DFT results

Formula & Space group & Case & Method & Result & lab value \\
\hline
orthorhombic ZnSiO$_3$ pyroxene & - & - & r2SCAN & average volume per atom 11.1 Å3/atom & volume 10.91 Å³/atom (diffraction) \\
Ni$_3$LaB & Imma, #74 & - & r2SCAN+rVV10 & average volume per atom 14.2 Å3/atom & - \\
ZnFeMn$_6$N$_2$ & P4/mmm, #123 & (001) face & r2SCAN & non-dissociative H$_2$ adsorption energy with the r2SCAN functional -0.06 eV & - \\
CuNa$_2$KO$_2$ & I4mm, #107 & - & r2SCAN+rVV10 & average volume per atom 16.5 Å3/atom & - \\
alpha-NaFeO2-type HfSrN$_2$ & - & - & G₀W₀@r2SCAN & computed difference between the direct and fundamental G0W0 band gaps without excitonic effects 0.65 eV & - \\
PdCuGe24Si32P6 & P1 & - & r2SCAN & average volume per atom 20.7 Å3/atom & - \\
Mo$_7$RuSc$_{16}$O$_{48}$ & Fmmm, #69 & - & r2SCAN & formation energy -2.99 eV atom⁻¹ & - \\
SnBeCu$_2$Te$_4$ & I$\bar{4}$, #82 & - & r2SCAN+rVV10 & ρ 5.96 g/cm3; signed distance to the hull of all other phases (positive above) 15 meV/atom; cohesive energy per atom 3.43 eV atom⁻¹ & - \\